{"formula": "LiSrP", "sg": "P4/nmm", "case": "gap: G0W0, wavelength: 589, thickness: 100", "xc": "r2SCAN+rVV10 with independent particles and G0W0's gap, at long wavelengths", "long-wave refractive index by independent particles": 2.58, "long-wave birefringence by independent particles": 0.031}
{"formula": "YbTl", "sg": "Pm-3m", "xc": "anisotropic Eliashberg theory in PBEsol", "superconducting temperature by anisotropic Eliashberg theory [K]": 0.0}
{"formula": "As2S3", "sg": "P2_1, monoclinic", "xc": "r2SCAN+rVV10", "net magnetic moment [μB per atom]": 0.00}
{"formula": "Sr2Nb5O9", "sg": "P4/mmm, tetragonal", "experiment": "volume 12.91 Å³/atom (293 K, diffraction)", "xc": "r2SCAN+rVV10", "volume [Å³ per atom]": 12.9}
{"formula": "KBaScF6", "sg": "P3m1", "xc": "r²SCAN", "formation energy [eV per atom]": -4.00}
{"formula": "Na3InAl2F12", "sg": "C2, monoclinic", "xc": "r²SCAN", "volume [Å³ per atom]": 14.1}
{"formula": "Li2Sr2As2Te", "sg": "R-3m, rhombohedral", "case": "gap: own, wavelength: 589, thickness: 500", "xc": "PBE with independent particles and PBE's gap", "electronic permittivity by independent particles": 9.75}
{"formula": "LiNbIrIn", "sg": "F-43m", "xc": "HSE06", "theoretical least direct gap [eV]": 1.59}
{"formula": "ordered AlI0.5Br0.5", "sg": "Cm, monoclinic", "xc": "r2SCAN+rVV10", "density [g/cm³]": 3.04, "energy above competing phases [meV/atom]": 245, "cohesive energy [eV/atom]": 3.02}
{"formula": "Li3CoNi3Al7", "sg": "R-3, rhombohedral", "xc": "r²SCAN", "density [g/cm³]": 4.30, "energy above competing phases [meV/atom]": 17, "cohesive energy [eV/atom]": 3.94, "states at Fermi level [per eV per atom]": 0.30}
{"formula": "PbBi2S4", "sg": "R-3m, rhombohedral", "xc": "GGA-PBEsol", "static dielectric constant": 53.2}
{"formula": "alpha-GeSe", "sg": "Pnma, orthorhombic", "xc": "r²SCAN", "theoretical Kane energy of the transition across the least direct gap [eV]": 0.02}